Crystal & Space group & System & Theory & Remark & Top optical phonon [cm⁻¹] & measured \\
\hline
Ga4ISe2S & Cm, monoclinic & - & PET-MAD-S 1.6 (machine-learned potential) & without LO-TO splitting & 358 & - \\
SnS2 & I-42d & - & PET-OMat-S+D3(BJ) (machine-learned potential) & doubtful: it relaxed to a cell whose proportions differ from the given one's by over 8%; without LO-TO splitting & 345 & SnS2 (P-3m1): highest zone-centre phonon = 339 cm⁻¹ (single crystal, room-temperature far-infrared reflectivity) \\
BST50 & I4mm, tetragonal & - & GGA-PBEsol & without LO-TO splitting & 792 & - \\
In3GaSbP3 & R3m, rhombohedral & -1.5% (0001) biaxial strain, out-of-plane dimension fixed & GGA-PBE & without LO-TO splitting & 305 & - \\
boron nitride & Fmm2, orthorhombic & +1.5% biaxial strain parallel to (010) & GFN1-xTB (tight binding) & without LO-TO splitting & 1168 & unstrained BN (hexagonal, P63/mmc): highest zone-centre phonon = 1370 cm⁻¹ (Lorentz oscillator parameters from literature infrared data) \\
KSrCO3F & P-6m2, hexagonal & - & GGA-PBEsol & without LO-TO splitting & 1430 & - \\
PbCuTe2 (lead copper telluride) & P4/mmm, tetragonal & - & DFT-LDA & without LO-TO splitting & 166 & - \\
SiGe & P-6m2 & -1% biaxial strain in the (10-10) plane & GGA-PBEsol & without LO-TO splitting & 475 & Si0.5Ge0.5 (diamond-type random alloy, Fd-3m): highest zone-centre phonon = 490 cm⁻¹ (film, 300 K, Raman scattering) \\
ordered Mg0.5Zn0.5O & P3m1, trigonal & under 5 GPa & GGA-PBE & without LO-TO splitting & 547 & - \\
Sb2AlAs3 & P3m1 & - & SevenNet-l3i5 (machine-learned potential) & without LO-TO splitting & 328 & - \\
MoSeTe & - & sheet, in-plane εxx = εyy = -1.2% & MACE-MPA-0 (machine-learned potential) & without LO-TO splitting & 308 & - \\
BAlP2 & P-4m2 & - & GGA-PBE & without LO-TO splitting & 656 & - \\
SrHfS6 (strontium hafnium sulfide) & - & sheet & GGA-PBE & without LO-TO splitting & 302 & - \\
TaW3CN3 & P3m1, trigonal & - & PET-OMat-S (machine-learned potential) & without LO-TO splitting & 704 & - \\
ordered Sn0.5Si0.5O2 & Cmmm, orthorhombic & - & GGA-PBE & without LO-TO splitting & 801 & - \\
L10 iron palladium & - & under 5 GPa & PET-OMat-S (machine-learned potential) & without LO-TO splitting & 264 & - \\
NbW2MoS8 (niobium tungsten molybdenum sulfide) & Pmm2, orthorhombic & - & GFN1-xTB (tight binding) & without LO-TO splitting & 428 & - \\
YScGaN3 (yttrium scandium gallium nitride) & P3m1, trigonal & - & PET-OMAD-S+D3(BJ) (machine-learned potential) & without LO-TO splitting & 640 & - \\
TaNb3P4 & Pmm2 & - & r²SCAN & without LO-TO splitting & 395 & - \\
Co-Pt-Pd compound Co2PtPd & P4mm, tetragonal & - & EAM (force field) & without LO-TO splitting & 254 & - \\
K2NaInAs2 (potassium sodium indium arsenide) & Ibam, orthorhombic & using the K2NaGaAs2 cell parameters & GGA-PBE & without LO-TO splitting & 212 & - \\
2H-gallium arsenide & - & - & RPBE & without LO-TO splitting & 246 & GaAs (P63mc): highest zone-centre phonon = 267 cm⁻¹ (nanostructure, Raman scattering at room temperature) \\
CdInAlO4 & R3m & on the lattice of MgInAlO4 & r²SCAN & without LO-TO splitting & 859 & - \\
TlGeI3 & Pm-3m, cubic & - & GGA-PBEsol & without LO-TO splitting & 93 & - \\